Computed values

With DFT-PBEsol, we obtain for CaFeAuSi2 (I-4m2) (remark: not the ground state) a calculated band gap Eg of 0.00 eV.
With DFT (r2SCAN), we obtain for Ni5Co2Sn (I4/mmm, tetragonal) (remark: doubtful: it includes the strain energy of another functional's geometry) a ΔEf of -0.03 eV/atom.
Calculations on Hf2CoGe2 (C2/m, monoclinic) (15 GPa) with DFT (r2SCAN) yield a cell volume per atom of 15.0 Å3/atom.
With DFT (r2SCAN), we obtain for LuFeNO (P4/mmm, tetragonal) (↑↓↑↓ spin order) a magnetic moment of 0.00 μB/atom.
With DFT-PBEsol, we obtain for PbPtO4 (I41md, tetragonal) (remark: doubtful: the gap is so narrow that the bands may be inverted) an electron band mass of 0.37 m_e.
Calculations on Cu2Ti3O8 (C2/m, monoclinic) with TASK yield a magnetic moment of 0.15 μB/atom.
With r2SCAN+rVV10, we obtain for PbGe5Se8 (C2/m, monoclinic) a D_calc of 6.183 g cm⁻³, a mean distance to the closest neighbouring atom of 2.668 Å, a lattice constant a of 25.57 Å, a cell length b of 3.806 Å, a c lattice constant of 6.657 Å and a conventional-cell β of 94.53 °.
Experiment gives YCoIn5 (P4/mmm) a = 4.551, c = 7.433 Å. Calculations on YCoIn5 (P4/mmm, tetragonal) with DFT (r2SCAN) yield a lattice constant a of 4.550 Å, a c lattice constant of 7.454 Å, a D_calc of 7.770 g cm⁻³ and a mean distance to the closest neighbouring atom of 2.840 Å.
With DFT (r2SCAN), we obtain for Au2InSeS2 (Cc, monoclinic) a mean Au-site bond distance (CN = 4) of 2.584 Å.
With DFT (r2SCAN), we obtain for TaPt2S4Te2 (C2/m, monoclinic) ((001) in-plane biaxial strain of +3%) a DOS near EF (about ±0.2 eV) of 0.507 states/eV per atom, an E(ε) − E(0) of 17.26 meV atom⁻¹ and an average in-plane stress (tensile positive) of 3.921 GPa.
Calculations on C17H10N5O8S4 (P-1) with rVV10 yield a bulk modulus of 17 GPa.
With DFT-PBEsol, we obtain for Y2Pt2In (P4/mbm, tetragonal) ((001) in-plane biaxial strain of +1.5%) (remark: doubtful) a DOS near EF (about ±0.2 eV) of 0.488 states/eV per atom and an E(ε) − E(0) of 4.448 meV atom⁻¹.
Calculations on YLu2Cu3 (P4/mmm) with SevenNet-l3i5 (machine-learned potential) yield a ΔEf of -0.28 eV/atom.
With DFT-PBEsol, we obtain for In7P5Sb2 (R3m, rhombohedral) a calculated band gap Eg of 0.00 eV.
With DFT (LDA), we obtain for Ru2In3Pb (Pmma, orthorhombic) a DOS near EF (about ±0.4 eV) of 0.608 states/eV per atom.
Calculations on ordered In0.8Al0.2As (Cm, monoclinic) ((100) in-plane biaxial strain of -1.5%) with DFT-PBEsol (remark: doubtful: the gap is so narrow that the bands may be crossed or inverted) yield a calculated band gap Eg of 0.05 eV.